How well do first-principles methods describe GaMo4Te4Se4 (F-43m)?

Volume: calculated: MS1 23.48 Å³/atom; PET-OMat-S (machine-learned potential) 23.75 Å³/atom; DFT-r2SCAN 23.82 Å³/atom; DFT-PBEsol 22.84 Å³/atom; SevenNet-0 (machine-learned potential) 24.08 Å³/atom; r²SCAN+rVV10 23.4 Å³/atom; DFT-PBE 24.02 Å³/atom | experiment: 23.03 Å³/atom (diffraction)
Lattice constant a: calculated: DFT-PBEsol 10.59 Å | experiment: 10.62 Å (diffraction)